ScAlCl6 [#148]
functional: PW91
theoretical widest band gap in the vicinity of the Fermi level: 2.912 eV
theoretical energy gap between occupied and unoccupied states: 2.912 eV

Mg2Zn2S3Se [#156], (0001) biaxial strain ε_∥ = +1.6%, ordered-cell indexing
functional: HSE
theoretical widest band gap in the vicinity of the Fermi level: 3.067 eV
theoretical energy gap between occupied and unoccupied states: 3.067 eV

WMoSe2Te2 [P3m1], neutral Se vacancy (next to 3 W), under +2.25% of biaxial strain in the (0001) plane, 24-atom cell
functional: rev-vdW-DF2
theoretical widest band gap in the vicinity of the Fermi level: 0.410 eV
theoretical energy gap between occupied and unoccupied states: 0.410 eV

In2Ga2AlAs5 [#8], neutral indium on the gallium site (site 2 of 2), 30-atom simulation cell
functional: PBE0
theoretical widest band gap in the vicinity of the Fermi level: 1.274 eV
theoretical energy gap between occupied and unoccupied states: 1.274 eV

Mn2V2O7 (manganese pyrovanadate) [#12], ruthenium incorporated on the vanadium sublattice, 1 in every 6 substituted
functional: HSE
theoretical widest band gap in the vicinity of the Fermi level: 0.421 eV
theoretical energy gap between occupied and unoccupied states: 0.421 eV
total magnetization of the cell: 29 μB
largest on-site spin moment: 3.959 μB
measured: undoped Mn2V2O7 (beta, monoclinic thortveitite-like, C2/m): band gap = 1.75 eV (powder, UV-vis diffuse reflectance)

Mg2GeHfO6 [#146], aluminum incorporated on the hafnium sublattice, 1 in every 4 substituted
functional: optB86b-vdW
theoretical widest band gap in the vicinity of the Fermi level: 4.130 eV
theoretical energy gap between occupied and unoccupied states: 0.000 eV

MgZnCl4 [#115]
functional: HSE06@PBE
theoretical widest band gap in the vicinity of the Fermi level: 5.637 eV
theoretical energy gap between occupied and unoccupied states: 5.637 eV

ZnRh2O4 [Fd-3m], neutral Rh-on-Zn antisite, 56-atom cell
functional: RPBE
theoretical widest band gap in the vicinity of the Fermi level: 0.528 eV
theoretical energy gap between occupied and unoccupied states: 0.528 eV
measured: undoped ZnRh2O4 (normal spinel, Fd-3m): band gap = 2.1 eV (approximate value, ligand-field gap)

GeHf3O8 [P-4m2]
functional: GGA-PBEsol
theoretical widest band gap in the vicinity of the Fermi level: 4.631 eV
theoretical energy gap between occupied and unoccupied states: 4.631 eV

GeSi5N8 [R-3m], neutral Ge-on-Si antisite (4-fold site), 28-atom cell
functional: HSE06@PBE
theoretical widest band gap in the vicinity of the Fermi level: 3.825 eV
theoretical energy gap between occupied and unoccupied states: 3.825 eV

SnSi3Ge4 [#115], neutral germanium on the tin site, 32-atom simulation cell
functional: HSE06@PBE
theoretical widest band gap in the vicinity of the Fermi level: 0.752 eV
theoretical energy gap between occupied and unoccupied states: 0.752 eV

LaY2LuO6 [#156], magnesium incorporated on the lutetium sublattice, 1 in every 4 substituted
functional: GGA-PBEsol
theoretical widest band gap in the vicinity of the Fermi level: 3.865 eV
theoretical energy gap between occupied and unoccupied states: 0.000 eV

molybdenite (molybdenum disulphide) [#194], neutral sulfur vacancy, 24-atom simulation cell
functional: HSE
theoretical widest band gap in the vicinity of the Fermi level: 0.677 eV
theoretical energy gap between occupied and unoccupied states: 0.677 eV

Zn2SiO4 [I-42d]
functional: GGA-PBEsol
theoretical widest band gap in the vicinity of the Fermi level: 2.752 eV
theoretical energy gap between occupied and unoccupied states: 2.752 eV
measured: Zn2SiO4 (willemite, R-3): band gap = 5.4 eV

PbSi4C5 [#82]
functional: GGA-PBE
theoretical widest band gap in the vicinity of the Fermi level: 1.934 eV
theoretical energy gap between occupied and unoccupied states: 1.934 eV

SrPbHfTiO6 [#82], nickel incorporated on the titanium sublattice, 1 in every 4 substituted
functional: PBE0
remark: doubtful
theoretical widest band gap in the vicinity of the Fermi level: 2.402 eV

CdHgZnS3 [P3m1]
functional: GGA-PBE
theoretical widest band gap in the vicinity of the Fermi level: 0.470 eV
theoretical energy gap between occupied and unoccupied states: 0.470 eV

Sr2HfO4 [Pbam], Ba substituting for Sr, 1 in 8
functional: HSE06@PBE
theoretical widest band gap in the vicinity of the Fermi level: 4.991 eV
theoretical energy gap between occupied and unoccupied states: 4.991 eV

Mg2STe [#156], neutral tellurium vacancy, 36-atom simulation cell
functional: LDA
theoretical widest band gap in the vicinity of the Fermi level: 1.188 eV
theoretical energy gap between occupied and unoccupied states: 1.188 eV

MnZnTe2 [#160], neutral tellurium vacancy (next to 3 Mn and 1 Zn), 28-atom simulation cell
functional: HSEsol
remark: not the ground state; doubtful: the step to a band edge, which was taken from another method's bands, may not hold here
theoretical widest band gap in the vicinity of the Fermi level: 1.802 eV
theoretical energy gap between occupied and unoccupied states: 1.802 eV
measured: undoped MnZnTe2 (alloy, F-43m): optical gap = 2.0 eV (UV-vis-NIR absorption edge)

Zn2SSe [#156], neutral zinc vacancy (next to 3 S and 1 Se), +3% biaxial strain in the (0001) plane, 36-atom supercell
functional: B3LYP
theoretical widest band gap in the vicinity of the Fermi level: 2.253 eV
theoretical energy gap between occupied and unoccupied states: 0.552 eV
total magnetization of the cell: 2 μB
largest on-site spin moment: 0.218 μB

W2Se3Te [#156]
functional: HSEsol
theoretical widest band gap in the vicinity of the Fermi level: 1.162 eV
theoretical energy gap between occupied and unoccupied states: 1.162 eV

Sn4S7Se [#160], neutral tin vacancy (next to 6 S), 24-atom simulation cell
functional: HSE06@PBE
theoretical widest band gap in the vicinity of the Fermi level: 1.212 eV
theoretical energy gap between occupied and unoccupied states: 1.212 eV

Al4TeSeS2 [#156], tin incorporated on the aluminum sublattice (site 3 of 4), 1 in every 16 substituted
functional: HSE
theoretical widest band gap in the vicinity of the Fermi level: 0.647 eV
theoretical energy gap between occupied and unoccupied states: 0.000 eV

manganese aluminate spinel
functional: HSEsol
theoretical widest band gap in the vicinity of the Fermi level: 4.603 eV
theoretical energy gap between occupied and unoccupied states: 4.603 eV
largest on-site spin moment: 4.487 μB
measured: ordered moment = 3.7 μB (spinel, for Mn, neutron diffraction)

Sc5In2N7 [#12]
functional: PBE0
theoretical widest band gap in the vicinity of the Fermi level: 2.684 eV
theoretical energy gap between occupied and unoccupied states: 2.684 eV

TiO2 (titanium dioxide) [#227], nitrogen incorporated on the oxygen sublattice, 1 in every 16 substituted
functional: GGA-PBEsol
theoretical widest band gap in the vicinity of the Fermi level: 2.266 eV
theoretical energy gap between occupied and unoccupied states: 0.000 eV
measured: undoped TiO2 (anatase, I41/amd): band gap = 3.21 eV

Cr2S3 [R-3], neutral Cr vacancy (site 2 of 3), 30-atom cell
functional: PBE0
remark: doubtful: the moment doesn't fit the electron count, so bands are partly filled on this k-mesh
theoretical widest band gap in the vicinity of the Fermi level: 0.700 eV
theoretical energy gap between occupied and unoccupied states: 0.000 eV
total magnetization of the cell: 0.502 μB
largest on-site spin moment: 2.893 μB
measured: undoped Cr2S3 (R-3): band gap = 0.98 eV (powder, UV-Vis absorption)

In2Ga4P5As [#6]
functional: HSE06@PBE
theoretical widest band gap in the vicinity of the Fermi level: 1.548 eV
theoretical energy gap between occupied and unoccupied states: 1.548 eV

Mo2SSe2Te [#156]
functional: r²SCAN
theoretical widest band gap in the vicinity of the Fermi level: 0.293 eV
theoretical energy gap between occupied and unoccupied states: 0.293 eV

InGa2AlSb4 [#1], neutral aluminum on the gallium site (site 1 of 2), 32-atom simulation cell
functional: r²SCAN
theoretical widest band gap in the vicinity of the Fermi level: 0.337 eV
theoretical energy gap between occupied and unoccupied states: 0.337 eV

inverse spinel MgGa2O4 [Imma], neutral O vacancy (next to 3 Ga and 1 Mg), 28-atom cell
functional: PBE0@PBE
theoretical widest band gap in the vicinity of the Fermi level: 2.975 eV
theoretical energy gap between occupied and unoccupied states: 2.975 eV